Simulation summary

Formula; Space group; Case; Method; Result; measured
Ge2SbInO5; P3m1, trigonal; -; PBE; near-Fermi-level density of states (DOS, window half-width ≈ 0.2 eV) 0.323 states/eV per atom; -
ZrTi2TaSi8; Pmm2; -; r2SCAN; V/N 15 Å^3/atom; -
SiGeP2O; P2_1, monoclinic; -; LAK; effective mass of electrons 0.44 m_e; -
AlNbO4; P-4m2, tetragonal; -; HSE06; theoretical smallest direct gap 3.473 eV; -
HfSiC2; R3m; +0.75% biaxial strain in the (0001) plane; PET-OMat-S (machine-learned potential); V/N 13 Å^3/atom; -
WNb3Si4; Pm, monoclinic; -; PBE; "ρ 7.807 g/cm³; avg. NN distance rNN 2.539 Å; lattice parameter a 4.929 Å; lattice constant b 3.983 Å; unit-cell parameter c 6.229 Å; conventional unit cell angle β 90.82 degrees"; -
CaPb3; Pm-3m, cubic; -; AM05; softest optical mode frequency at q = 0 (negative if unstable) 36.47 1/cm; -
ordered In0.5Ga0.25Al0.25N; P3m1, trigonal; (0001) in-plane biaxial strain of +1%, no out-of-plane cell relaxation; HSE06@PBE; theoretical smallest direct gap 1.482 eV; -
ScCuS2; P3m1, trigonal; -0.8% uniaxial deformation along [0001]; PBEsol; V/N 17 Å^3/atom; unstrained ScCuS2 (P3m1): volume 18.40 Å³/atom (diffraction)
LuFeSi2; Pnma, orthorhombic; -; PBE; "lattice parameter a 7.399 Å; lattice constant b 6.201 Å; unit-cell parameter c 5.299 Å"; -
SrHf5; P2/m; +2.25% uniaxial strain along [010]; PBEsol; V/N 24 Å^3/atom; -
Pt2IrNiSi4; Pm, monoclinic; -; PBEsol; near-Fermi-level density of states (DOS, window half-width ≈ 0.2 eV) 0.253 states/eV per atom; -